CsK2ScV2O8 (P-3m1) by HSE06 => computed energy gap 4.74 eV
(10-10) Hf2AlN MAX phase surface by PBEsol => γ_surf 1.85 J/m^2
BiMg2VO6 (bismuth magnesium vanadium oxide) (No. 63) by r2SCAN => net magnetization 0.00 Bohr magnetons per atom
Sc-Co-Cu-Sn compound Sc2CoCuSn2 (No. 26) by r2SCAN => volume 18.8 Å3/atom
Sr-In compound SrIn2 (No. 194) by r2SCAN+rVV10 => calculated density 6.02 g/cm³, formation energy ΔEcp relative to the most competing phases -102 meV per atom, atomization energy per atom 3.04 eV per atom, DOS(EF) 0.10 per eV per atom
Ag7 B24 K1 O40 (No. 1) by r2SCANh => computed energy gap 3.80 eV
BaCu2SnSe4 (Ama2) by HSE06 => hole Fermi surface complexity factor (HSE06) 0.9, hole mass mh along the lowest-mass direction with the HSE06 hybrid functional 0.73 m₀, largest principal hole effective mass (HSE06) 1.67 m₀, HSE06 minimum direct VB1–VB2 splitting near the VBM 0.07 eV, assured hole Fermi surface complexity factor (HSE06) 0.9, assured DOS mass md* for holes from HSE06 1.01 m₀
TaMo2O6 (P42/mnm) by HSE06 => computed smallest valence-to-conduction band separation at the same k-point 1.18 eV
Ca4CoO6 (calcium cobalt oxide) (No. 167) by r2SCAN (remark: the magnetic order is undecided) => net magnetization 0.09 Bohr magnetons per atom
Nd2Fe4Rh13 (R3m), (10-11) surface by r2SCAN => γ_surf 1.82 J/m^2
(13-41) ordered W0.875Mo0.125 surface (No. 166) by r2SCAN => workfunction 4.27 eV
Zr4GaC2 (Cmcm), interstitial He by r2SCAN => Eb of one added He atom -2.18 eV, excess volume of the cell with one added He atom over the pristine cell 2.3 Å^3, difference in total cell magnetic moment (with minus without one interstitial He atom) 0.00 μ_B
Ca3MgTe4 (calcium magnesium telluride) (No. 65) by r2SCAN+rVV10 => E_form -1.67 eV per atom
O3 Si1 Zn1 (No. 72), lithium interstitial by r2SCAN, against HSE06's band edges (remark: relaxed again into space group Pbca, with a volume 21% smaller than its try's) => donor energy level below the bottom of the conduction band 0.35 eV, min(ET − EV, EC − ET) for the deepest defect level 0.35 eV
Mn-Ga compound MnGa2 (No. 123), (001) facet by the study of adsorption in BEEF-vdW (on RPBE's structures) => σ_BEEF-vdW(ΔE_ads(O)) 0.14 eV, σ_BEEF-vdW(ΔE_ads(N)) 0.25 eV, Bayesian error estimate (BEEF-vdW) for the difference in nitrogen and oxygen adsorption energies 0.20 eV
CrCoSi (chromium cobalt silicide) (No. 62) by r2SCAN => G 125 GPa, modulus of elasticity 301 GPa
TmCuPb (P63mc), (20-23) surface by r2SCAN => γ_surf 1.27 J/m^2
ordered HfGe0.25Si1.75 (No. 2) by r2SCAN => volume 16.4 Å3/atom
Er3SbTe2 (Immm) by r2SCAN (remark: 4f moments left out) => net magnetization 0.00 Bohr magnetons per atom
Na2Sn(SO4)2 (R-3m) by r2SCAN => net magnetization 0.00 Bohr magnetons per atom
Ag2 Ge1 S3 (No. 36) by r2SCAN+rVV10 => computed energy gap 0.93 eV; vs measured: band gap 2.04 eV (powder, UV-vis diffuse reflectance)
HfZr5Si4 (P4/m), (121) surface by r2SCAN => γ_surf 2.01 J/m^2
ordered Ba2Ge0.5Si0.5S4 (No. 26) by r2SCAN => calculated density 3.98 g/cm³, formation energy ΔEcp relative to the most competing phases 14 meV per atom, atomization energy per atom 4.67 eV per atom
Bi2Ru2O7 (Fd-3m) by PBEsol => calculated density 9.03 g/cm³, formation energy ΔEcp relative to the most competing phases -6 meV per atom, DOS(EF) 0.16 per eV per atom